| formula | space group | system | method | calculated VBM–CBM gap [eV] | observed |
|---|---|---|---|---|---|
| LiH3N3C3O3Cl | R3m | - | HISS | 7.1 | - |
| trigonal copper germanium telluride (Cu2GeTe3) | No. 157 | - | AM05 | 0.0 | - |
| tetragonal scheelite BVO | - | - | mBEEF | 2.4 | - |
| tetragonal Cs2GeCl5I | No. 107 | +1.5% (110) biaxial strain | optB88-vdW | 1.1 | - |
| rhombohedral B2PSb | No. 160 | - | HSE06 | 1.0 | - |
| CdHgZn2Te4 | Cm | - | LDA | 0.5 | - |
| trigonal Al3B3As4Sb2 | No. 156 | -0.75% (0001) biaxial strain | AM05 | 0.0 | - |
| tetragonal ordered ZnS0.6Te0.4 | No. 119 | - | revTPSS | 1.2 | - |
| triclinic ordered CdAlSi0.5Ge0.5N3 | No. 1 | - | M11 | 8.5 | - |
| monoclinic Ca6Se3O2 | No. 12 | -1% (001) biaxial strain | GW (G0W0@HSE06) | 1.4 | - |
| monoclinic MgBe3O4 | No. 8 | - | HSE06 | 7.5 | - |
| chalcopyrite magnesium germanium arsenide | - | - | PBE0@PBE | 2.0 | - |
| trigonal ordered Ga0.25Al0.75N | No. 156 | -1.2% uniaxial strain parallel to [0001] | PBEsol | 3.4 | Ga0.25Al0.75N (alloy, wurtzite, P63mc): band gap = 5.25 eV (film, 300 K, deep-UV photoluminescence) |
| tetragonal Na2CuAsS4 | No. 121 | same cell size and shape as Na2CuSbS4 | HSEsol | 2.0 | - |
| orthorhombic zirconium fluoride (ZrF4) | No. 43 | - | HSEsol+SOC | 8.3 | - |
| Co2Fe3 | C2/m | -2.4% biaxial strain in the (001) plane | r2SCAN | 0.0 | - |